| Compound | Symmetry | Case | Functional | Remark | Result | experimental value |
|---|---|---|---|---|---|---|
| Cs2PtC2 | P-3m1 | - | LDA | - | volume 26.9 Å³/atom | volume = 28.71 Å³/atom (diffraction) |
| B2 NiAl | Pm-3m | -0.8% biaxial strain in the (110) plane | EAM (force field) | without LO-TO splitting | highest zone-center phonon 338 cm-1 | - |
| ordered LiTa0.5Nb0.5O3 | R3 | (0001) plane strained biaxially by +1.5% | PET-OMat-S (machine-learned potential) | - | volume 11.2 Å³/atom | - |
| Ga5AlN6 | Cm | (100) plane strained biaxially by +3% | HSE06@PBE | - | calculated band gap 2.73 eV | - |
| Y2AlN3 | Immm | - | GGA-PBEsol | - | hole mass (harmonic mean over directions) 0.419 m_e; shear modulus (Hill average) 100.8 GPa; Young's modulus (Hill average) 254.8 GPa; Poisson's ratio (Hill average) 0.264; longitudinal speed of sound in a polycrystal 7.595 km/s | - |
| B2 CoGa | Pm-3m | - | revPBE+SOC | - | calculated band gap 0.00 eV | - |
| tetragonal hafnia | - | (001) plane strained biaxially by -0.5% | GGA-PBE | - | electron effective mass 0.92 m_e | - |
| LaB6 | Pm-3m | - | MACE-MPA-0 (machine-learned potential) | - | bulk modulus 202 GPa | bulk modulus = 170 GPa (single crystal, 200 K, ultrasonic) |
| Mo12Pt2AgAl | P2/m | (010) plane strained biaxially by -2% | GGA-PBE | - | longest distance from Al to its first shell of neighbours 2.809 Å; strain normal to the (010) plane 1.305 % | - |
| Li2CrFeO4 | I-4m2 | - | MACE-MPA-0 (machine-learned potential) | - | volume 9.3 Å³/atom | - |
| Ge2SbGaTe5 | P3m1 | (0001) plane strained biaxially by -2.4% | rev-vdW-DF2 | - | mean in-plane stress, positive in tension -1.841 GPa | - |
| ordered Sn0.5Si0.5O2 | Cmmm | (100) plane strained biaxially by -1.6% | GW (G0W0@PBE) | - | calculated band gap 4.03 eV | - |
| AuAlTeSe | P4/nmm | - | GGA-PBEsol | - | volume 22.5 Å³/atom | - |
| Ba3MnTaO7 | Aea2 | - | PBE+U | - | largest spin moment on one atom 3.940 μB | - |
| NbCr4MoC6 | P-6m2 | - | GGA-PBEsol | - | formation energy -0.08 eV/atom | - |
| O3-sodium cobalt oxide | - | under uniaxial strain of -4.5% in the [0001] direction | GW (G0W0@PBE) | - | calculated band gap 1.85 eV | - |